Calculated properties

We ran DFT-PBEsol on Si3GeO8 (space group Pmmm, #47) and found that its static relative permittivity is 12. When BaZnOS (space group P63mc, #186) is calculated with r2SCAN+D3(BJ), the static relative permittivity is 11. We ran DFT-PBEsol on MgIn2SeSTe2 (space group P1, #1) (remark: doubtful) and found that its static relative permittivity is 11. We ran DFT-PBEsol on Sr4TeSe3 (space group R-3m, #166) and found that its static relative permittivity is 12. We ran DFT-r2SCAN on BeMgCd2Te2Se2 (space group Cmm2, #35) and found that its static relative permittivity is 9. When InNbO4 (space group F-43m, #216) is calculated with r2SCAN+D3(BJ)-ATM, the static relative permittivity is 4. When Ba2ScLiO4 (space group P4/mmm, #123) is calculated with DFT-r2SCAN, the static relative permittivity is 22. We ran DFT-PBEsol on CuAlS2 (space group P63/mmc, #194) and found that its static relative permittivity is 10. Experimentally, CuAlS2 (I-42d) has a static permittivity of 7. We ran DFT-PBEsol on Au2SiS3 (space group Cmc21) and found that its static relative permittivity is 8. When ScInN2 (space group R-3m) is calculated with DFT-PBEsol, the static relative permittivity is 43. When HfZrGe2O8 (space group I-4m2) (+3% biaxial strain in the (100) plane, other dimensions held) is calculated with DFT-r2SCAN, the static relative permittivity is 18. When Cs2TeCl4I2 (space group I4/mmm) is calculated with DFT-r2SCAN, the static relative permittivity is 9. We ran DFT-r2SCAN on Al4SiGe3P4 (space group Cm, #8) (+2% biaxial strain in the (001) plane) (remark: doubtful) and found that its static relative permittivity is 11. We ran DFT-r2SCAN on Mg2ZnCdPt2O8 (space group Imm2, #44) and found that its static relative permittivity is 10. We ran DFT-r2SCAN on Ag3TaSSe3 (space group R3m, #160) (-0.75% biaxial strain in the (0001) plane) and found that its static relative permittivity is 5. We ran r2SCAN+D4 on Na3TeF (space group Pm-3m) (+2.4% uniaxial strain along [111]) and found that its static relative permittivity is 10. When K2NaRhH6 (space group P-3m1, #164) is calculated with DFT-r2SCAN, the static relative permittivity is 6. When MgCdSe2 (space group I-42d, #122) is calculated with DFT-PBEsol, the static relative permittivity is 9. When NaCaIrH6 (space group F-43m, #216) is calculated with DFT-r2SCAN, the static relative permittivity is 8. When RbKLi2Se2 (space group P4mm, #99) (+1.5% biaxial strain in the (110) plane) is calculated with DFT (LDA), the static relative permittivity is 9. When BeO (space group I4/m) is calculated with r2SCAN+D3(BJ), the static relative permittivity is 6. Experiment gives BeO (P63mc) a static permittivity of 7.16 (a mean over directions, by the two-terminal method). When half-Heusler TaIrGe is calculated with DFT-PBEsol, the static relative permittivity is 26. When InAl2GaP4 (space group Pmm2, #25) is calculated with DFT-r2SCAN, the static relative permittivity is 11. We ran DFT-PBEsol on chalcopyrite CuAlSe2 (+2% biaxial strain in the (100) plane, other dimensions held) (remark: doubtful) and found that its static relative permittivity is 11. As measured, unstrained CuAlSe2 (I-42d) has a static permittivity of 8.28 (in the basal plane, polarised infrared reflectivity).